crystal; symmetry; case; measured; functional; work function φ [eV]
1T-tantalum(IV) sulfide; -; two-dimensional (2D) nanosheet, 5 layers; TaS2 (P-3m1): work function = 5.2 eV; r²SCAN+D3(BJ); 5.13
orthorhombic CoNiSi2(010) surface; No. 26; 17.5 Å film; -; DFT (LDA); 4.48
L12 TiZn3(111) surface; No. 221; 11.1 Å film; -; DFT (PBEsol); 3.93
rock-salt TaC; Fm-3m; (110) surface, 7.9 Å film; TaC (Fm-3m): work function = 3.7 eV (in vacuum, approximate); vdW-DF-cx; 3.97